First-principles data

- VK2H7 (P3m1, #156), ISPIN = 1: DFT (r2SCAN) V/N 15.0 A^3/atom
- IrSeI (Pmmn, #59): r²SCAN+rVV10 density ρ 8.33 g cm⁻³, cohesive energy (E_coh) 4.15 eV atom⁻¹, Fermi-level density of states 0.074 per eV per atom
- Na2LaBiTe4 (C2/m): r²SCAN+rVV10 density ρ 5.65 g cm⁻³, energy relative to competing phases 9 meV atom⁻¹, cohesive energy (E_coh) 3.52 eV atom⁻¹
- cesium scandium double molybdate (P-3m1, #164): G0W0 from r²SCAN calculated difference between the direct and fundamental G0W0 band gaps without excitonic effects 0.00 eV
- ilmenite silver metaantimonate: hybrid DFT (HSE06) calculated electronic band gap 1.55 eV; vs experimental value: band gap 2.5 eV (ilmenite, ceramic, 300 K, spectroscopic ellipsometry)
- MgNi2GaH (P4/mmm): a learned potential, which relaxed it where DFT didn't MLIP-relaxed volume 10.79 A^3/atom, E_form (relaxed and evaluated with an ML potential) -0.323 eV atom⁻¹, energy above hull after MLIP-only relaxation 33 meV atom⁻¹
- aluminium orthophosphate (Fddd, #70), compare: structure: DFT-PBEsol V0 (PBEsol) 21.03 A^3/atom, energy of formation ΔEf (GGA-PBEsol) -2.675 eV atom⁻¹; vs experimental value: AlPO4 (P3121): volume 12.86 Å³/atom (diffraction); AlPO4 (berlinite, P3121): formation enthalpy -1733.4 kJ/mol, or -2.9942 eV/atom (298.15 K)
- VAg2KS4 (Ama2, #40): r²SCAN+rVV10 V/N 24.7 A^3/atom
- sodium europium double molybdate (P-3m1, #164), U: 5, valence: 3: r²SCAN+U, with Eu³⁺ and U = 5 eV uppermost filled 4f level position calculated with r2SCAN + Hubbard U -2.9 eV, lowest-lying empty 4f level position calculated with r2SCAN + Hubbard U 2.6 eV
- KSb (P3_121, #152): HSEsol calculated electronic band gap 1.30 eV; vs experimental value: KSb (P21/c): band gap 0.9 eV
- mercuric bromoiodide (Cmc2_1, #36): r²SCAN+rVV10 compression modulus 12 GPa
- Mn2Li4As3 (Imm2, #44): DFT (r2SCAN) max. atomic moment 4.13 μB, magnetization 0.64 T, spin polarization ratio at the Fermi energy (absolute value) 100 %, energy of the lowest non-ferromagnetic order relative to the ferromagnetic state 30.4 meV per magnetic atom
- IrZrP (F-43m, #216): DFT (r2SCAN) heat of formation -1.08 eV atom⁻¹
- Bi3CuSm5 (Pnma, #62): the free ion's multiplets μ_eff (free f ion, 300 K) 1.6 μB
- Lu2Sr2O5 (Cmcm, #63): hybrid DFT (HSE06) net magnetic moment μ 0.00 μ_B/atom
- LiN (Immm): DFT (r2SCAN) V/N 8.9 A^3/atom
- Os4Cr2EuSi2 (I4/mmm, #139): DFT (r2SCAN) max. atomic moment 6.59 μB, magnetization 0.37 T, spin polarization ratio at the Fermi energy (absolute value) 13 %
- LaTlO2 (R-3m, #166): r²SCAN+rVV10 density ρ 8.22 g cm⁻³, energy relative to competing phases 116 meV atom⁻¹, cohesive energy (E_coh) 5.55 eV atom⁻¹
- Cs2NaLiF4 (Amm2): r²SCAN0 net magnetic moment μ 0.00 μ_B/atom
- ordered K2Mg0.5Zn0.5Sn (Pmma, #51): DFT (r2SCAN) net magnetic moment μ 0.00 μ_B/atom
- OsAcO4 (Cmc2_1, #36): DFT (r2SCAN) calculated smallest direct gap 1.17 eV
- Cu2Ac2O5 (Pbam, #55): DFT (r2SCAN) V/N 13.4 A^3/atom
- Ir3MgB (Pm-3m, #221): DFT (r2SCAN) net magnetic moment μ 0.00 μ_B/atom
- CdPdLi4Ge2 (R3m, #160): DFT (r2SCAN) V/N 15.0 A^3/atom